We ran r2SCAN+rVV10 on HfSeTe (space group P3m1) (at a pressure of 3 GPa) (remark: without LO-TO splitting) and found that its highest zone-center phonon is 213 cm-1.
When Nb3In (space group P63/mmc) is calculated with HSE, the volume is 18.8 Å³/atom. As measured, Nb3In (Pm-3n) has a volume of 18.64 Å³/atom (diffraction).
When In$_2$SnCl$_2$Br$_2$ (space group C2/m) is calculated with r2SCAN+rVV10, the electron effective mass is 0.51 m_e.
When BaO$_2$ (space group I4$_1$/amd) is calculated with MACE-MPA-0 (machine-learned potential), the energy relative to the I4/mmm structure is 792.5 meV/atom.
When Y$_3$CuZn$_2$Al$_3$ (space group P-62m) is calculated with GGA-PBEsol, the volume is 19.2 Å³/atom.
We ran PBEsol+SOC on TiMoP$_2$ (space group P-3m1) and found that its volume is 14.3 Å³/atom.
We ran MACE-MPA-0 (machine-learned potential) on HfIr$_2$Si$_2$ (space group I4/mmm) and found that its shear modulus (Hill average) is 81.97 GPa, its Young's modulus (Hill average) is 221.6 GPa, its elastic constant C11 is 356.1 GPa, its elastic constant C12 is 187.0 GPa, its elastic constant C13 is 183.4 GPa and its elastic constant C33 is 430.0 GPa.
We ran DFT-LDA on GaSbTeO$_6$ (space group P312) (remark: doubtful: it relaxed to a cell whose proportions differ from the given one's by over 8%) and found that its volume is 14.2 Å³/atom.